First-principles data

HSE06 hybrid DFT predicts that HfAgGa$_{2}$ in P4/mmm, #123 (remark: doubtful) has a mean Fermi velocity of 8.769 10⁵ m/s.
DFT (PBEsol) predicts that V$_{6}$CN$_{2}$ in P312, #149 has a resistivity at 300 K of 28.4 μΩ cm.
DFT (PBEsol) predicts that Ca$_{3}$In$_{2}$Al in Cmmm, #65 has a formation energy of -0.40 eV/atom.
DFT (PBEsol) predicts that TiPt$_{2}$Cu in I4/mmm, #139 has a formation energy of -0.78 eV/atom.
PET-OMAD-S (machine-learned potential) gives RbIn4I5 in I4/m (+1.5% biaxial strain in the (001) plane) a volume of 42.0 Å³/atom.
DFT (PBEsol) predicts that ScPbIO6 in P312 has an elastic constant C13 of 55.06 GPa, an elastic constant C33 of 96.85 GPa, an elastic constant C44 of 37.30 GPa, a Poisson's ratio (Hill average) of 0.322, a longitudinal speed of sound in a polycrystal of 4.854 km/s and a transverse speed of sound in a polycrystal of 2.489 km/s.
DFT (PBEsol) predicts that Ag$_{2}$CuSnS$_{4}$ in Fmm2, #42 has a bulk modulus of 71 GPa.
PET-OMAD-S+D3(BJ) (machine-learned potential) predicts that stishovite (silicon dioxide) in P4$_{2}$/mnm, #136 (uniaxial strain ε = -1% along [100]) has a mean lattice thermal conductivity at 300 K of 97.05 W/(m K), a lattice thermal conductivity across the c axis at 300 K of 79.95 W/(m K), a lattice thermal conductivity along the c axis at 300 K of 131.2 W/(m K) and a mean lattice thermal conductivity at 300 K with a single isotope of each element of 99.48 W/(m K). Experimentally, unstrained SiO2 (P42/mnm) has a thermal conductivity of 80 W/(m K) (single crystal, 295 K, time-domain thermoreflectance).
HSE06 hybrid DFT predicts that CaZnSi3 in I4mm has a formation energy of -0.08 eV/atom.
DFT (PBEsol) predicts that Ga2NAs in R3m (at 6 GPa) (remark: doubtful) has a Drude plasma energy (mean over directions) of 2.618 eV, a Drude plasma energy (in the basal plane) of 2.942 eV and a Drude plasma energy (along c) of 1.802 eV.
DFT (PBEsol) predicts that MgYCu$_{4}$ in F$\bar{4}$3m, #216 (lattice parameters set to MgYCo$_{4}$ values) has a lowest optical phonon at the zone centre (negative if imaginary) of 137.1 cm⁻¹.
r2SCAN meta-GGA predicts that Tl$_{3}$AsSe$_{3}$ (thallium arsenic selenide) in R3m, #160 has a volume of 30.1 Å³/atom. In experiments on it, the volume is 28.50 Å³/atom (diffraction).
optPBE-vdW predicts that BaLa$_{2}$Ag in P4mm, #99 has a formation energy of -0.11 eV/atom.
r2SCAN meta-GGA predicts that Ca$_{3}$AlO in Pm$\bar{3}$m, #221 (uniaxial strain ε = -0.5% along [110]) has a lowest optical phonon at the zone centre (negative if imaginary) of 149.0 cm⁻¹.
DFT-LDA predicts that Zn$_{8}$Se$_{5}$Te$_{3}$ in P3m1, #156 (remark: doubtful: the gap is so narrow that the bands may be inverted) has an electron effective mass of 0.07 m_e.
HSE06+D3(BJ) gives V$_{4}$Te$_{7}$Se in P3m1, #156 a magnetic moment of 0.46 μB/atom.